Simulation summary

| Crystal | Space group | System | expt. | Method | Remark | Result |
|---|---|---|---|---|---|---|
| Cs3Bi2I6Cl3 | P-3m1 | - | - | LDA | - | formation energy from the elements -1.18 eV/atom |
| α-zirconium monosilicide | Pnma, No. 62 | - | formation enthalpy = -35 kcal/mol, or -0.759 eV/atom (B27 orthorhombic) | optB88-vdW | - | formation energy from the elements -0.87 eV/atom |
| antifluorite potassium telluride | - | - | - | r2SCANh | - | computed bandgap 3.06 eV |
| CuB2O4 | I-42d | - | refractive index = 1.75 (at 589 nm), size of the birefringence = 0.0031 (at 800 nm, 293 K, static birefringence at the 1.55 eV probe energy) | HSE06+D3 | of the electrons alone, at long wavelengths | index of refraction 1.77; double refraction 0.0221 |
| ScNi intermetallic | Pm-3m, No. 221 | - | a = 3.171 Å (polycrystal, X-ray diffraction) | BEEF-vdW | - | cell length a 3.176 angstrom |
| NASICON-type RbTi2(PO4)3 | - | - | - | r²SCAN | - | formation energy from the elements -2.80 eV/atom |
| C15 YFe2 | - | - | - | GGA-PBE | - | cell volume per atom 16.0 Å^3/atom |
| Mg7Si4O14(OH)2 | C2, No. 5 | - | - | revPBE+D3 | - | cell length a 10.221 angstrom; b-axis lattice constant 11.622 angstrom; cell parameter along the c axis 5.678 angstrom; β 126.55 deg |
| orthorhombic iodine | Cmce, No. 64 | cell and ions relaxed in r2SCAN+rVV10 | band gap = 1.3 eV | HSE | - | computed bandgap 1.67 eV |
| potassium lead chloride | P21/c, No. 14 | cell and ions relaxed in r2SCAN+rVV10 | band gap = 4.79 eV (monoclinic) | DD-RSH-CAM with spin-orbit coupling | it relaxed far from the starting structure | computed minimum vertical gap between the valence and conduction bands 5.12 eV |
| SnNb2O6 | C2/c | on the r2SCAN structure | - | DD-RSH-CAM with spin-orbit coupling | - | computed minimum vertical gap between the valence and conduction bands 2.98 eV |
| B1 rubidium bromide | - | - | C44 = 3.82 GPa | r2SCANh | - | elastic stiffness constant C33 34.3 GPa; elastic stiffness constant C44 4.0 GPa; elastic stiffness constant C66 4.0 GPa |
| pyrite-type zinc disulfide | - | - | - | HSE06+D3 | - | computed minimum vertical gap between the valence and conduction bands 2.77 eV |
| lead chromate | P21/c, No. 14 | - | b = 7.438 Å (single crystal, single-crystal X-ray diffraction, on the paper's own axes) | RPBE | it relaxed far from the starting structure | cell length a 7.093 angstrom; b-axis lattice constant 8.353 angstrom; cell parameter along the c axis 8.846 angstrom; β 126.51 deg |
| zircon-type ytterbium phosphate | - | - | volume = 11.52 Å³/atom (diffraction) | revTPSS | - | cell volume per atom 11.8 Å^3/atom |
| rock-salt ZrN | Fm-3m | - | bulk modulus = 248 GPa | vdW-DF2 | - | bulk modulus B_0 220 GPa |
| body-centered cubic lithium | - | - | volume = 21.05 Å³/atom (20 K, diffraction) | MS2 | - | cell volume per atom 20.2 Å^3/atom |
| A15 Zr3Au | Pm-3n | - | a = 5.482 Å (A15) | HSE | - | cell length a 5.510 angstrom |
| altaite (lead telluride) | - | - | a = 6.46 Å (cubic, 298 K) | r2SCAN+D4 | - | cell length a 6.509 angstrom |
| L12 TaRh3 | Pm-3m | - | - | r²SCAN | - | formation energy from the elements -0.65 eV/atom |
| carbon | Fd-3m, No. 227 | - | zone-centre LO phonon = 1332.5 cm⁻¹ (diamond, TO and LO equal, Raman) | revTPSS | the same as without the splitting, since it has no polar mode | maximum phonon frequency at Γ with the non-analytical term correction 1301 1/cm |
| chalcopyrite cadmium tin arsenide | - | - | - | GGA-PBE | - | cell volume per atom 29.4 Å^3/atom |
| cadmium arsenide | I41/acd, No. 142 | - | optical gap = 0.08 eV (5 K, infrared reflectivity) | r2SCAN0 | - | computed bandgap 0.86 eV |
| NaBa4Sb3O12 | Im-3m, No. 229 | - | static permittivity = 14.8 (cubic, at 1 MHz) | B3LYP | - | static dielectric constant ε_0 33.7 |